At the DFT-HSE06 level, Ga₄AlAsN₆ (R3) shows a calculated minimum direct band gap of 2.464 eV and a harmonic mean of the directional hole effective masses of 1.383 m_0.
According to PBEsol+D3(BJ), Ag₃AsO₄ (R3c) (+1% uniaxial strain along [11-20]) (remark: doubtful: the gap is so narrow that the bands may be crossed or inverted) has a calculated minimum direct band gap of 0.183 eV. As measured, unstrained Ag3AsO4 (P-43n) has a band gap of 1.55 eV (powder, diffuse reflectance).